Simulation summary

According to SCAN, manganese monoselenide (MnSe) (I$\bar{4}$m2, tetragonal) (+1% biaxial strain in the (110) plane) has a net magnetic moment of 0.0 μB per atom.
According to PET-MAD-S 1.6 (machine-learned potential), GaBAl$_{4}$N$_{6}$ (Cm, monoclinic) has a formation energy of -1.3 eV per atom.
At the PBE level, tungstic oxide (WO$_{3}$) (Pm$\bar{3}$m, cubic) (+0.75% biaxial strain in the (001) plane) shows an energy relative to the unstrained cell of 3.014 meV/atom and a mean in-plane stress, positive in tension of 4.652 GPa.
According to r2SCAN, TaVP2 (C2) (-0.5% biaxial strain in the (001) plane) has an energy relative to the unstrained cell of 1.075 meV/atom and a mean in-plane stress, positive in tension of -2.266 GPa.
At the LDA level, wurtzite ZnS (P63mc) shows a calculated smallest direct gap of 2.195 eV. As measured, it has a band gap of 3.91 eV (2H, 2 K, gap at Gamma).
According to MACE-MPA-0 (machine-learned potential), SnSi$_{4}$Ge$_{5}$ (R3m, rhombohedral) (-2% biaxial strain in the (0001) plane) has a volume of 22 Å³ per atom.
At the PET-MAD-S 1.6 (machine-learned potential) level, LaZnSn (Ima2, orthorhombic) (+1.6% uniaxial strain along [010], other dimensions held) (remark: doubtful: it relaxed to a cell whose proportions differ from the given one's by over 8%) shows an energy relative to the unstrained cell of 2.385 meV/atom and a uniaxial stress, positive in tension of 1.791 GPa.
At the r2SCAN+rVV10 level, La$_{2}$FeAl$_{8}$ (P4/mmm, tetragonal) (remark: doubtful: it includes the strain energy of another functional's geometry) shows a formation energy of -0.3 eV per atom.
At the PET-OMat-S (machine-learned potential) level, hexagonal diamond elemental silicon shows a volume of 20 Å³ per atom. In the lab, Si (Fd-3m) shows a volume of 20.02 Å³/atom (298 K, diffraction).
At the SevenNet-l3i5 (machine-learned potential) level, RhCoCu₄Al₆ (P2/m) shows a volume of 14 Å³ per atom.
According to PBE+D3, ilmenite-type sodium metabismuthate (+5.4% shear strain between [11-20] and [1-100]) has a mean electron effective mass of 0.35 electron masses.
According to r2SCAN, CaZn$_{3}$O$_{4}$ (Amm2, orthorhombic) has a longest distance from O to its first shell of neighbours of 2.258 Å.
According to SevenNet-0 (machine-learned potential), PbFeCO$_{2}$ (P4/mmm, tetragonal) (remark: without LO-TO splitting) has a highest zone-center phonon frequency of 473 cm⁻¹.
According to PBE, beta-trisilicon tetranitride (+1.5% shear strain between [11-20] and [1-100]) has a calculated smallest direct gap of 4.443 eV. When unstrained Si3N4 (γ, spinel, Fd-3m) is measured, the band gap is 5.05 eV (direct).
According to rev-vdW-DF2, ZnMn2Te4 (Fd-3m) has a net magnetic moment of 1.1 μB per atom.
At the TPSS level, a sheet of ZrPtS2Se2 (+0.75% uniaxial strain in its plane, at right angles to a shortest lattice vector) (remark: doubtful) shows an ionization potential of 5.5 eV.